crystal	symmetry	system	functional	remark	net magnetization [μB per atom]	experiment
Co2FeGa	P4/mmm	on the lattice of Co2FeAl	r2SCAN+rVV10	-	1.3	unstrained Co2FeGa (Fm-3m): saturation moment per atom 1.292 μB
WCu3	Pm-3m	on the lattice of WRu3	PBEsol	-	0.3	-
Fr2MoOI5	I4mm	-4.5% uniaxial strain along [110]	LAK	not the ground state	0.1	-
Co4PtNi	P6/mmm	under an applied pressure of 12 GPa	r2SCAN+SOC	-	1.5	-
Co2CuAl	Fmmm	-	LDA	-	0.5	-
Mg2Mn2SeTe3	P-4m2	using the Mg2Zn2SeTe3 cell parameters	r2SCAN	-	1.2	-
ZrTiVS6	Cm	using the ZrTiSnS6 cell parameters	r2SCAN+D3(BJ)	-	0.1	-
β-ErH2	Fm-3m	under biaxial strain of +2% in the (110) plane, other dimensions fixed	PBEsol	-	0.8	-
Fe6ZnSi	P4/mmm	on the lattice of Fe6SnSi	SOGGA11	-	1.6	-
NbMo3Se2Te6	P3m1	-	r2SCAN+rVV10+SOC	-	0.1	-
Fr2MoAgBr6	Fm-3m	-	WC	-	0.3	-
CdCu2ZnO4	P-42m	-	HSE06	-	0.2	-
L21 TaCo2Al	-	-2.25% (001) biaxial strain	PBEsol	-	0.4	unstrained TaCo2Al (L2_1, Fm-3m): saturation moment per atom 0.375 μB
Mn2P	P4/nmm	using the Mn2As cell parameters	LDA	-	1.9	-
Fe2GeS4	I-42m	-	PBEsol	-	0.0	-
Ni2SiO4 spinel	-	-1.5% (111) biaxial strain	r2SCAN	-	0.6	-
VTeSe	P2/m	-	r2SCAN	-	0.4	-
MnNiCu	I4mm	-	HSE06	-	1.6	-
BaMn2Bi2	I4/mmm	under an applied pressure of 1 GPa	r2SCAN+rVV10	-	0.0	-
α-AuO2F6	-	-	r2SCAN+D3(BJ)-ATM	-	0.1	-
VAuAl	P63/mmc	-	r2SCAN	not the ground state	0.9	-
Co2CrSe4	P-42m	-	HSE06	doubtful	0.6	-
NiAuCu2	R3m	-	r2SCAN+rVV10	-	0.1	-
Mn3Pb	P4mm	using the Mn3Sn cell parameters	PBEsol	-	0.0	-
Ca2VO3	C2/m	-	PBEsol	-	0.0	-
CoCu5	C2/m	-	PBEsol	-	0.2	-
WMn2Pt	P4/mmm	[110] axis strained uniaxially by -0.8%	LDA	-	0.3	-
VMoF6	R-3	+0.75% uniaxial strain along [11-20]	HSE06	-	0.6	-
CoGeSTe	Cm	using the SnGeSTe cell parameters	optB86b-vdW	-	0.2	-
RhCo3Pt2	P2/m	-	TASK	-	1.4	-
HfV3N2	Amm2	using the HfZr3N2 cell parameters	r2SCAN	doubtful	0.2	-
BaSrFe2O6	Fm-3m	-	r2SCAN+SOC	-	0.8	-